First-principles data

1. antifluorite Li2S (Fm-3m, No. 225), -1% isotropic strain within the (001) plane: AM05 (remark: without LO-TO splitting) maximum zone-center phonon frequency (no LO-TO splitting) 388 cm⁻¹ [experiment: unstrained Li2S (Fm-3m): highest zone-centre phonon = 373 cm⁻¹ (powder, Raman spectroscopy)]